Formula	Symmetry	Method	Remark	Result	observed
monoclinic Ba2Ru3O10	No. 12	r²SCAN	-	calculated minimum vertical gap between the valence and conduction bands 0.50 eV; calculated band gap with SOC 0.38 eV	-
tetragonal Hf4IrAg	No. 123	r²SCAN	-	formation energy per atom -0.41 eV per atom	-
monoclinic HgP	No. 12	AFQMC on cohesion (with the RPA's size correction)	-	atomisation energy per atom calculated with AFQMC 1.87 eV per atom; relative correlation contribution to the cohesive energy 82.6 %	-
thortveitite (Sc2Si2O7)	C2/m	r²SCAN	-	bulk modulus B_0 173 GPa	-
orthorhombic Ti5ON4	No. 71	r²SCAN	-	net magnetization 0.00 Bohr magnetons per atom	-
rhombohedral V3MoO6	No. 155	r²SCAN	-	formation energy per atom -2.43 eV per atom	-
trigonal Al4V2O9	No. 165	derived from the RPA on the spins' coupling (on r²SCAN+U's orbitals)	too small to rank the orders	RPA energy of the ferromagnetic state relative to the most stable antiparallel order 2 meV per magnetic atom	-
monoclinic KAg2Te2	No. 11	r²SCAN+rVV10	-	density 6.09 g/cm3; energy above the convex hull of competing phases 33 meV/atom; energy of cohesion 2.91 eV per atom; DOS at the Fermi level 0.13 per eV per atom	-
ullmannite-type PdSbTe	-	r²SCAN	-	volume per atom 24.1 Å³/atom	volume 23.27 Å³/atom (diffraction)
ZrMn6Si6	P6/mmm	r²SCAN	-	formation energy per atom -0.44 eV per atom	-
orthorhombic Ni2PbGe	No. 57	r²SCAN	-	volume per atom 16.0 Å³/atom	-
triclinic Pr2Mo4O15	No. 2	r²SCAN	-	density 4.59 g/cm3; energy above the convex hull of competing phases 10 meV/atom	-